According to DFT (PBEsol), ZrFeH2 (Cmmm) (in the TiFeH2 lattice) has a net magnetization of 0.00 μ_B/atom.

At the LAK level, BaNi2GeAs (C2/m) (C2/m atomic arrangement with 56% mixed pairs) shows a calculated band gap of 0.00 eV.

At the MACE-MPA-0 (machine-learned potential) level, ordered Mg0.375Hg0.625S0.875Se0.125 (P3m1) (remark: without LO-TO splitting) shows a maximum zone-center phonon frequency (no LO-TO splitting) of 339 cm-1.

According to DFT-LDA, Zn3STe2 (I4/mmm) has a formation energy of -0.27 eV per atom.

At the HSE03 level, Al2GeSiO7 (Cm) shows a calculated direct gap Eg,dir of 5.340 eV.

At the DFT (PBE) level, ordered Mg0.5Zn0.5O (R-3m) (+1% [1-100] uniaxial strain) shows a calculated band gap of 2.37 eV. Measurements on Mg0.5Zn0.5O (alloy, P63mc) find a band gap of 4.5 eV (film).

At the PET-OMat-S (machine-learned potential) level, YScInN3 (I4mm) (+1.5% biaxial strain in the (110) plane) shows a cell volume per atom of 13.4 Å3/atom.

According to r2SCAN meta-GGA, a two-dimensional (2D) nanosheet of ordered Zr0.5Ti0.5SSe (εxx = +2%, other strain components zero, x ∥ shortest lattice vector) has an energy relative to the unstrained structure of 3.080 meV per atom and a uniaxial stress (tension positive) of 1.465 N/m.